Simulation summary

B3 MgS; r²SCAN; volumetric mass density: 2.06 g cm⁻³; E_hull (compound itself excluded from the hull): 31 meV per atom; cohesive energy E_c: 3.98 eV/atom [measured: MgS (Fm-3m): density 2.68 g/cm³ (pycnometry), cohesive energy 4.04 eV per atom (with the zero-point energy taken out)]
monoclinic tantalum iridium arsenide (TaIr8As23) [Pm, monoclinic]; r²SCAN; volumetric mass density: 9.16 g cm⁻³; E_hull (compound itself excluded from the hull): 82 meV per atom; cohesive energy E_c: 4.53 eV/atom
cubic ordered Mg0.75Zn0.25Se [P-43m, cubic]; r2SCAN+rVV10; volumetric mass density: 3.76 g cm⁻³; E_hull (compound itself excluded from the hull): 27 meV per atom; cohesive energy E_c: 3.52 eV/atom
Sr3Ge2O7 [P-1]; r2SCAN+rVV10; volumetric mass density: 4.12 g cm⁻³; E_hull (compound itself excluded from the hull): 86 meV per atom; cohesive energy E_c: 5.45 eV/atom
monoclinic calcium manganese tantalum oxide (Ca2MnTaO6) [P2_1/m, monoclinic]; r2SCAN+U; volumetric mass density: 5.80 g cm⁻³; E_hull (compound itself excluded from the hull): 13 meV per atom [measured: CaMn0.5Ta0.5O3 (alloy, orthorhombic perovskite, Pnma): density 5.811 g/cm³ (X-ray density)]
orthorhombic Sc-Zn-Ga compound Sc4ZnGa3 [Amm2, orthorhombic]; r²SCAN; volumetric mass density: 4.87 g cm⁻³; E_hull (compound itself excluded from the hull): 43 meV per atom; cohesive energy E_c: 3.85 eV/atom; electronic density of states at the Fermi level N(E_F): 0.67 per eV per atom
tetragonal Co-Cu-Al compound Co3CuAl4 [P4/mmm, tetragonal]; r²SCAN; volumetric mass density: 6.14 g cm⁻³; E_hull (compound itself excluded from the hull): 5 meV per atom; cohesive energy E_c: 4.52 eV/atom; electronic density of states at the Fermi level N(E_F): 0.23 per eV per atom
tetragonal Ba3O5Si [I4/mcm, tetragonal]; r²SCAN; volumetric mass density: 5.75 g cm⁻³; E_hull (compound itself excluded from the hull): -5 meV per atom; cohesive energy E_c: 5.93 eV/atom
Zr3Sb2Se [Immm]; r²SCAN; volumetric mass density: 7.01 g cm⁻³; E_hull (compound itself excluded from the hull): 206 meV per atom; cohesive energy E_c: 4.97 eV/atom; electronic density of states at the Fermi level N(E_F): 0.57 per eV per atom
rhombohedral molybdenum oxide (Mo2O3) [R-3c, rhombohedral]; r2SCAN+U; volumetric mass density: 6.62 g cm⁻³; E_hull (compound itself excluded from the hull): -79 meV per atom
monoclinic yttrium bismuth telluride (Y5BiTe5) [C2/m, monoclinic]; r2SCAN+rVV10; volumetric mass density: 6.16 g cm⁻³; E_hull (compound itself excluded from the hull): 8 meV per atom; cohesive energy E_c: 4.91 eV/atom; electronic density of states at the Fermi level N(E_F): 0.33 per eV per atom
Hf3SnO8 [P-1]; r²SCAN; volumetric mass density: 9.31 g cm⁻³; E_hull (compound itself excluded from the hull): 41 meV per atom; cohesive energy E_c: 7.03 eV/atom
orthorhombic potassium palladium sulfide (K2Pd3S4) [Fddd, orthorhombic]; r²SCAN; volumetric mass density: 4.13 g cm⁻³; E_hull (compound itself excluded from the hull): -33 meV per atom; cohesive energy E_c: 3.71 eV/atom
Nd5NiS4 [C2/m]; r²SCAN; volumetric mass density: 6.27 g cm⁻³; E_hull (compound itself excluded from the hull): 23 meV per atom; electronic density of states at the Fermi level N(E_F): 0.51 per eV per atom
triclinic Cd7Hg8NbSe8Te8 [P1, triclinic]; r2SCAN+rVV10; volumetric mass density: 6.77 g cm⁻³; E_hull (compound itself excluded from the hull): 124 meV per atom; cohesive energy E_c: 2.34 eV/atom; electronic density of states at the Fermi level N(E_F): 0.12 per eV per atom
rhombohedral tantalum vanadium carbide (TaV2C2) [R-3m, rhombohedral]; r²SCAN; volumetric mass density: 9.21 g cm⁻³; E_hull (compound itself excluded from the hull): 65 meV per atom; cohesive energy E_c: 7.08 eV/atom; electronic density of states at the Fermi level N(E_F): 0.49 per eV per atom
tetragonal Cu2GeMgTe4 [I-42m, tetragonal]; r²SCAN; volumetric mass density: 5.36 g cm⁻³; E_hull (compound itself excluded from the hull): 27 meV per atom; cohesive energy E_c: 3.14 eV/atom
Li2PdO2 [Immm]; r²SCAN; volumetric mass density: 4.91 g cm⁻³; cohesive energy E_c: 4.08 eV/atom [measured: density 4.85 g/cm³ (Li2CuO2 type, single crystal, X-ray density, single-crystal X-ray diffraction)]
monoclinic scandium hafnium carbide (Sc5HfC4) [C2/m, monoclinic]; r²SCAN; volumetric mass density: 4.82 g cm⁻³; E_hull (compound itself excluded from the hull): 21 meV per atom; cohesive energy E_c: 6.38 eV/atom; electronic density of states at the Fermi level N(E_F): 0.19 per eV per atom
orthorhombic yttrium rhodium germanide (YRhGe) [Pnma, orthorhombic]; r²SCAN; volumetric mass density: 7.82 g cm⁻³; E_hull (compound itself excluded from the hull): -31 meV per atom; cohesive energy E_c: 5.53 eV/atom; electronic density of states at the Fermi level N(E_F): 0.40 per eV per atom
triclinic As4O11Ta2 [P-1, triclinic]; r²SCAN; volumetric mass density: 5.58 g cm⁻³; E_hull (compound itself excluded from the hull): 36 meV per atom; cohesive energy E_c: 5.43 eV/atom
Ni3Pt4Ga [I4/mmm]; r²SCAN; volumetric mass density: 15.85 g cm⁻³; E_hull (compound itself excluded from the hull): 5 meV per atom; cohesive energy E_c: 5.23 eV/atom; electronic density of states at the Fermi level N(E_F): 0.73 per eV per atom
cubic yttrium scandium oxide (YSc3O6) [Ia-3, cubic]; r²SCAN; volumetric mass density: 4.21 g cm⁻³; E_hull (compound itself excluded from the hull): 33 meV per atom; cohesive energy E_c: 7.15 eV/atom
monoclinic La4O22Si4Ti5 [C2/m, monoclinic]; r2SCAN+U; volumetric mass density: 4.89 g cm⁻³; E_hull (compound itself excluded from the hull): -17 meV per atom
tetragonal lithium zirconium germanide (LiZrGe) [P4/nmm, tetragonal]; r²SCAN; volumetric mass density: 5.38 g cm⁻³; E_hull (compound itself excluded from the hull): 7 meV per atom; cohesive energy E_c: 4.38 eV/atom; electronic density of states at the Fermi level N(E_F): 0.48 per eV per atom
hexagonal Mo-Al compound MoAl5 [P6_322, hexagonal]; r²SCAN; volumetric mass density: 4.22 g cm⁻³; E_hull (compound itself excluded from the hull): -15 meV per atom; cohesive energy E_c: 4.20 eV/atom; electronic density of states at the Fermi level N(E_F): 0.16 per eV per atom [measured: MoAl5 (phase not stated): density 3.981 g/cm³ (X-ray)]
orthorhombic AsCdPSn [I2_12_12_1, orthorhombic]; r2SCAN+rVV10; volumetric mass density: 5.27 g cm⁻³; E_hull (compound itself excluded from the hull): 4 meV per atom; cohesive energy E_c: 3.02 eV/atom
monoclinic yttrium rhodium phosphide (YRh3P2) [C2/m, monoclinic]; r²SCAN; volumetric mass density: 8.28 g cm⁻³; E_hull (compound itself excluded from the hull): 13 meV per atom; cohesive energy E_c: 5.70 eV/atom; electronic density of states at the Fermi level N(E_F): 0.28 per eV per atom
Cs8Sm7YGe8Se32 [P1]; HSEsol; volumetric mass density: 5.11 g cm⁻³; E_hull (compound itself excluded from the hull): 0 meV per atom
Zr5MoZn4 [P4/mmm]; r²SCAN; volumetric mass density: 7.29 g cm⁻³; E_hull (compound itself excluded from the hull): 10 meV per atom; cohesive energy E_c: 4.27 eV/atom; electronic density of states at the Fermi level N(E_F): 0.54 per eV per atom
trigonal In2O6Te [P321, trigonal]; r²SCAN; volumetric mass density: 6.76 g cm⁻³; E_hull (compound itself excluded from the hull): -96 meV per atom; cohesive energy E_c: 4.26 eV/atom
rhombohedral GeNiO3 [R-3, rhombohedral]; r2SCAN+U+rVV10; volumetric mass density: 6.23 g cm⁻³; E_hull (compound itself excluded from the hull): 24 meV per atom